Calculated properties

1. Nb2RuC [No. 194]: DFT-PBEsol density of states within about 0.2 eV of the Fermi level 0.641 states/eV per atom
2. VTaO4 [No. 109]: DFT-r2SCAN largest spin moment on one atom 1.860 μB
3. SnGeSb4Te8 [No. 12]: DFT-PBE formation energy -0.02 eV/atom
4. thallium chloride [No. 63]: HSE06@PBE calculated smallest direct gap 2.902 eV [observed: TlCl (CsCl structure, Pm-3m): smallest direct gap = 3.41 eV (4.2 K, X6+ to X6-)]
5. Ba2BiTaO6 [No. 148]: DFT (LDA) calculated band gap 2.49 eV [observed: Ba2BiTaO6 (R-3): band gap = 3.2 eV (film, 40 nm, optical absorption)]
6. Cs3SbAsBr9 [No. 156]: DFT-PBE density 3.987 g/cm³, mean distance to the nearest neighbour 2.963 Å, lattice constant a 8.036 Å, lattice constant c 9.791 Å, mean distance from the Br site to its first shell of neighbours 2.773 Å
7. PbSi4C5 [No. 160]: DFT (LDA) volume 11.6 Å³/atom
8. TiTaC2 [R3m], +2% biaxial strain in the (0001) plane: DFT-PBE volume 14.0 Å³/atom